DFT results

| Compound | Space group | System | Method | Remark | Result | experiment |
|---|---|---|---|---|---|---|
| Ba15Sn8MoTe24 | P1, triclinic | - | PBEsol | - | maximum local moment m_max 2.06 Bohr magnetons; spontaneous magnetization 0.02 T; abs(P(E_F)) 52 %; ferromagnetic stabilization energy relative to the lowest competing magnetic order 6 meV per magnetic atom | - |
| gamma-Fe2WO6 | - | - | r2SCAN+U (on a learned potential's structures, which DFT didn't relax again where its forces were small, with any size correction from that potential's own relaxations) | - | 3D percolation barrier for interstitial H migration 1.224 eV | - |
| BiCuOS (bismuth copper oxysulfide) | P4/nmm, tetragonal | - | r2SCAN+rVV10 | - | atomic volume 15.8 Å3/atom | - |
| (001)-oriented Ba6Ga2O surface | P21/c, monoclinic | - | r2SCAN | - | vacuum work function 2.20 eV | - |
| Ag13Ga2 | P-1, triclinic | - | r2SCAN | - | bulk modulus B_0 101 GPa | - |
| Rb2AgNbS4 | Fddd, orthorhombic | - | r2SCAN+rVV10 | - | atomic volume 29.0 Å3/atom | volume = 29.60 Å³/atom (diffraction) |
| (021)-oriented HfTa2C surface | Cmmm, orthorhombic | - | r2SCAN+rVV10 | - | surface formation energy 3.00 J/m^2 | - |
| KErTe2 | R-3m, rhombohedral | start: r²SCAN | GW (G₀W₀@r2SCAN) | 4f levels left out | computed bandgap energy 2.67 eV | - |
| ScGeTe3 | R-3, rhombohedral | - | HSE06 | - | computed direct gap E_g^dir 1.57 eV; computed band gap with SOC 0.83 eV | - |
| Zn2SnGeN4 | I-4 | - | HSE06 | - | formation energy -0.10 eV atom⁻¹ | - |
| (0001)-oriented TiNi3-type ThPd3 surface | P63/mmc, hexagonal | - | r2SCAN | - | surface formation energy 1.28 J/m^2 | - |
| (0001)-oriented Ti6N surface | R-3, rhombohedral | - | r2SCAN | - | vacuum work function 4.55 eV | - |